{"formula": "Ni3Ca2Si5(321)", "sg": "Ibam", "case": "no spin", "xc": "r²SCAN", "vacuum work function [eV]": 4.01}
{"formula": "V3Ti4", "sg": "P21/m", "xc": "r²SCAN", "volume [Å³ per atom]": 16.2}
{"formula": "geikielite (MgTiO3)", "sg": "R-3", "experiment": "static permittivity = 16 (microwave circulator material)", "xc": "HSE06", "static dielectric constant ε0": 18.1}
{"formula": "Cs2LiNbTe4", "sg": "Fddd", "xc": "r2SCAN+rVV10", "volume [Å³ per atom]": 40.6}
{"formula": "hexagonal GaYO3", "sg": "P63cm", "xc": "r²SCAN", "D_calc [g/cm^3]": 5.57, "energy above the convex hull of competing phases [meV/atom]": 35, "atomization energy per atom [eV/atom]": 6.06}
{"formula": "MgP4O6Cl10", "sg": "P-1", "xc": "at 0 K, the Pockels tensor", "largest clamped electro-optic coefficient [pm/V]": 0.00, "clamped (n³r/ε)_max with ε along the field [pm/V]": 0.00, "max. n³r^S [pm/V]": 0.00}
{"formula": "In2GeS", "sg": "I-42d", "xc": "derived from AMSET without the carriers' screening of phonons (r2SCAN's bands fitted to HSE06's, with spin-orbit coupling), and from the phonons' Boltzmann equation (r2SCAN+rVV10)", "peak p-type ZT at 600 K with the lattice thermal conductivity scaled from 300 K": 0.494}
{"formula": "double perovskite TaScBa2O6", "xc": "r²SCAN", "D_calc [g/cm^3]": 7.09, "energy above the convex hull of competing phases [meV/atom]": -103, "atomization energy per atom [eV/atom]": 6.81}
{"formula": "cubic TiO", "xc": "r2SCAN, with independent particles", "imaginary part of the film's refractive index at 248 nm": 0.14, "refractive index n of the film at 248 nm": 0.96}
{"formula": "In4Ba5Sb6", "sg": "Pmmn", "experiment": "volume = 36.12 Å³/atom (120 K, diffraction)", "xc": "r2SCAN+rVV10", "volume [Å³ per atom]": 36.6}
{"formula": "Zr4N", "sg": "Cmce", "xc": "r²SCAN", "ρ(300 K) for 8 nm × 8 nm wire (r2SCAN, SOC-corrected where applicable) [μΩ-cm]": 76.6, "electron Drude lifetime τD at T = 300 K from r2SCAN, with spin–orbit correction if any [fs]": 15.7, "ρph(77 K) from Ziman's resistivity formula [μΩ-cm]": 7.63, "plasma energy ħω_p calculated with r2SCAN, including any SOC shift [eV]": 2.44, "(1/ρ)(dρ/dT) of the phonon-limited resistivity at 300 K in r2SCAN with any SOC correction [% per K]": 0.372, "r2SCAN electrical resistivity anisotropy ratio (max/min, including any SOC correction)": 1.24}
{"formula": "Cu2SrGeSe4", "sg": "Ama2", "xc": "HSE06", "computed minimum direct band gap [eV]": 1.86}
{"formula": "NdFe2Ge2", "sg": "I4/mmm", "experiment": "saturation moment per atom = 0.64 μB (in a saturating field, along c, 2 K, SQUID magnetisation at 55 kOe)", "xc": "r²SCAN", "remark": "4f moments left out", "net spin moment [Bohr magnetons per atom]": 1.07}
{"formula": "rhabdophane-type NdPO4", "experiment": "NdPO4 (P21/c): volume = 12.14 Å³/atom (diffraction)", "xc": "r²SCAN", "volume [Å³ per atom]": 15.5}
{"formula": "RuInO4", "sg": "P2/c", "xc": "r²SCAN", "D_calc [g/cm^3]": 6.65, "energy above the convex hull of competing phases [meV/atom]": -2, "atomization energy per atom [eV/atom]": 4.72}
{"formula": "Cu4Sr3As4", "sg": "P-3m1", "case": "gap: HSE06, wavelength: 248, period: 100, width: 30, height: 150", "xc": "an index that was given by hand", "remark": "with an index that was given by hand", "polarization extinction ratio (PER) of the wire grid at 248 nm [dB]": 24.2, "WGP transmission T (λ = 248 nm) [%]": 45, "refractive index n of the film at 248 nm": 1.73, "imaginary part of the film's refractive index at 248 nm": 2.06}
{"formula": "PtSi", "sg": "P212121", "experiment": "PtSi (Pnma): volume = 14.79 Å³/atom (diffraction)", "xc": "r²SCAN", "volume [Å³ per atom]": 15.1}
{"formula": "HgPdSr2", "sg": "Fm-3m", "xc": "r2SCAN+rVV10", "net spin moment [Bohr magnetons per atom]": 0.00}
{"formula": "ordered Mg0.5Hg0.5Se", "sg": "Pmn21", "xc": "DD-RSH-CAM with spin-orbit coupling", "computed band-gap energy [eV]": 1.77}
{"formula": "Mn4BaRbAs4(001)", "sg": "P4/mmm", "xc": "r²SCAN", "E_surf [J m-2]": 0.30}
{"formula": "AgSe6Br2", "sg": "P-1", "xc": "HSE06", "computed band-gap energy [eV]": 0.89}
{"formula": "Mg8Dy3", "sg": "R-3m", "xc": "r2SCAN, with independent particles", "imaginary part of the film's refractive index at 193 nm": 1.77, "refractive index n of the film at 193 nm": 0.47}
{"formula": "BiCu3Co4O12", "sg": "Im-3", "xc": "r2SCAN+U+rVV10", "D_calc [g/cm^3]": 7.56, "energy above the convex hull of competing phases [meV/atom]": 46}
{"formula": "Pt3NbTa2", "sg": "Pmma", "xc": "r²SCAN", "E_f [eV/atom]": -0.70}